- chalcopyrite AgAlSe2 (space group I-42d): HSE06 theoretical largest eigenvalue gap in the neighborhood of the Fermi level 2.323 eV, theoretical E_gap (HOMO-LUMO) 2.323 eV [measured: band gap = 2.55 eV (chalcopyrite)]
- CuZn2AlTe4 (space group I-42m), Pb on the Al site (Pb_Al), 1 in 5: r²SCAN theoretical largest eigenvalue gap in the neighborhood of the Fermi level 1.010 eV, theoretical E_gap (HOMO-LUMO) 0.105 eV
- Mg6SiO8 (space group Fm-3m), neutral Si-on-Mg antisite, 60-atom cell: HSE06 theoretical largest eigenvalue gap in the neighborhood of the Fermi level 3.824 eV, theoretical E_gap (HOMO-LUMO) 3.063 eV
- Zn3Al2Te6 (space group R3), neutral Zn interstitial (Zn_i), 33-atom cell: B3LYP theoretical largest eigenvalue gap in the neighborhood of the Fermi level 1.911 eV, theoretical E_gap (HOMO-LUMO) 1.911 eV
- BaV2P4O14 (space group P-1): BLYP theoretical largest eigenvalue gap in the neighborhood of the Fermi level 2.337 eV, theoretical E_gap (HOMO-LUMO) 0.212 eV
- beta-TaNO (space group P21/c), Te on the Ta site (Te_Ta), 25% Te: mBJ theoretical largest eigenvalue gap in the neighborhood of the Fermi level 0.744 eV, theoretical E_gap (HOMO-LUMO) 0.000 eV [measured: undoped TaNO (P21/c): band gap = 2.4 eV]
- Ge6SSe4Te (space group P3m1), neutral S antisite on the Se site (S_Se) (site 4 of 4), 36-atom cell: HSE06 theoretical largest eigenvalue gap in the neighborhood of the Fermi level 0.485 eV, theoretical E_gap (HOMO-LUMO) 0.485 eV
- Ga3N2P (space group Cm): r2SCAN0 theoretical largest eigenvalue gap in the neighborhood of the Fermi level 2.011 eV, theoretical E_gap (HOMO-LUMO) 2.011 eV
- BeZnTe2 (space group P-4m2): HSE06 theoretical largest eigenvalue gap in the neighborhood of the Fermi level 2.463 eV, theoretical E_gap (HOMO-LUMO) 2.463 eV
- InAlB2P4 (space group Pmm2): mBJ theoretical largest eigenvalue gap in the neighborhood of the Fermi level 1.088 eV, theoretical E_gap (HOMO-LUMO) 1.088 eV
- La2FeSnO6 (space group R-3), neutral Fe antisite on the La site (Fe_La), 40-atom cell: HSE12s (remark: not the ground state) theoretical largest eigenvalue gap in the neighborhood of the Fermi level 1.007 eV, theoretical E_gap (HOMO-LUMO) 0.844 eV, M_tot per cell 21 Bohr magnetons, largest on-site spin moment 4.219 Bohr magnetons
- Ti4Pt4Ge3Si (space group Cm), neutral Pt antisite on the Ge site (Pt_Ge) (site 1 of 3), 36-atom cell: HSE06 (remark: doubtful) theoretical largest eigenvalue gap in the neighborhood of the Fermi level 0.654 eV, M_tot per cell 2 Bohr magnetons
- Cd8SeTe7 (space group Fmm2), neutral Cd monovacancy (V_Cd) (site 1 of 4), 32-atom cell: HSE06 theoretical largest eigenvalue gap in the neighborhood of the Fermi level 1.494 eV, theoretical E_gap (HOMO-LUMO) 0.000 eV
- squaric acid (C2HO2): HSE06+D3(BJ) theoretical largest eigenvalue gap in the neighborhood of the Fermi level 4.125 eV, theoretical E_gap (HOMO-LUMO) 4.125 eV
- Sn2Pt2S5Se3 (space group P3m1): HSE06+D3 theoretical largest eigenvalue gap in the neighborhood of the Fermi level 0.971 eV, theoretical E_gap (HOMO-LUMO) 0.971 eV
- Ga3Al5As8 (space group Pmm2), neutral Ga vacancy (site 2 of 2), 64-atom cell: LDA theoretical largest eigenvalue gap in the neighborhood of the Fermi level 1.032 eV, theoretical E_gap (HOMO-LUMO) 0.000 eV
- Cu2ZnSnO4 (space group C2/m), neutral Sn monovacancy (V_Sn), 32-atom cell: HSE06 theoretical largest eigenvalue gap in the neighborhood of the Fermi level 0.918 eV, theoretical E_gap (HOMO-LUMO) 0.000 eV, M_tot per cell 4 Bohr magnetons, largest on-site spin moment 0.478 Bohr magnetons
- CdHg2S3 (space group Cmc21), Cu substituting for Hg, 1 in 12: r²SCAN theoretical largest eigenvalue gap in the neighborhood of the Fermi level 0.332 eV, theoretical E_gap (HOMO-LUMO) 0.000 eV
- InAl4P4Sb (space group R3m): DD-r2SCANH theoretical largest eigenvalue gap in the neighborhood of the Fermi level 1.128 eV, theoretical E_gap (HOMO-LUMO) 1.128 eV
- GaAl3As4 (space group I-42m), Si on the Al site (Si_Al) (site 1 of 2), 1 in 15: HSE06 theoretical largest eigenvalue gap in the neighborhood of the Fermi level 2.037 eV, theoretical E_gap (HOMO-LUMO) 0.000 eV [measured: undoped Ga0.25Al0.75As (alloy, F-43m): band gap = 2.0 eV (300 K, indirect, Schottky barrier photoresponse)]
- CaGe3S4 (space group Pm), neutral H interstitial, 32-atom cell: HSE06 (remark: doubtful: the cells may differ in a second way, such as a distortion that only some of them made, so their differences needn't come from the stated change) theoretical largest eigenvalue gap in the neighborhood of the Fermi level 0.727 eV
- FeC6N6H8O2 (space group C2/m), Si on the N site (Si_N) (next to 2 C), 1 in 12: HSE06 (remark: doubtful) theoretical largest eigenvalue gap in the neighborhood of the Fermi level 1.499 eV
- WMoS2Se2 (space group P3m1), As on the Se site (As_Se) (next to 3 Mo), 1 in 8: HSE06+D3(BJ) theoretical largest eigenvalue gap in the neighborhood of the Fermi level 0.939 eV, theoretical E_gap (HOMO-LUMO) 0.000 eV [measured: WMoS2Se2 (alloy, P63/mmc): optical gap = 1.74 eV (nanostructure, UV-Vis absorbance)]
- Mg2SiO4 (space group I41/amd), As on the Mg site (As_Mg), 1 in 8: HSE06 (remark: doubtful) theoretical largest eigenvalue gap in the neighborhood of the Fermi level 1.704 eV [measured: undoped Mg2SiO4 (forsterite, olivine, Pnma): band gap = 8.8 eV (approximate)]
- AgInTe2 (space group Pna21): DD-RSH-CAM theoretical largest eigenvalue gap in the neighborhood of the Fermi level 1.229 eV, theoretical E_gap (HOMO-LUMO) 1.229 eV [measured: AgInTe2 (I-42d): band gap = 0.96 eV]
- Pb5CdS3Se3 (space group Pmm2): DD-r2SCANH theoretical largest eigenvalue gap in the neighborhood of the Fermi level 0.795 eV, theoretical E_gap (HOMO-LUMO) 0.795 eV
- InGa6As7 (space group Imm2): HSE06 theoretical largest eigenvalue gap in the neighborhood of the Fermi level 1.113 eV, theoretical E_gap (HOMO-LUMO) 1.113 eV
- Zn2BiVO6 (space group P-1), Cd on the Bi site (Cd_Bi), 1 in 4: HISS (remark: doubtful) theoretical largest eigenvalue gap in the neighborhood of the Fermi level 3.029 eV [measured: undoped Zn2BiVO6 (P-1): band gap = 2.4 eV (powder, diffuse reflectance)]
- TlNbOF4 (space group C2): AM05 theoretical largest eigenvalue gap in the neighborhood of the Fermi level 3.838 eV, theoretical E_gap (HOMO-LUMO) 3.838 eV
- Ba6Ni5O15 (space group R32), Pd substituting for Ni (site 2 of 3), 1 in 5: optB88-vdW (remark: doubtful) theoretical largest eigenvalue gap in the neighborhood of the Fermi level 0.324 eV
- Mg2InCr3S8 (space group R-3m): PBE0-1/3 (remark: not the ground state) theoretical largest eigenvalue gap in the neighborhood of the Fermi level 3.645 eV, theoretical E_gap (HOMO-LUMO) 3.645 eV, largest on-site spin moment 3.012 Bohr magnetons
- BeHgGeSe4 (space group I-4), Sb on the Ge site (Sb_Ge), 1 in 5: RS-DDH (remark: doubtful: a hybrid seldom loses a moment, so this one has probably kept a false state from its start) theoretical largest eigenvalue gap in the neighborhood of the Fermi level 1.069 eV, theoretical E_gap (HOMO-LUMO) 0.000 eV, M_tot per cell 0.000 Bohr magnetons, largest on-site spin moment 0.000 Bohr magnetons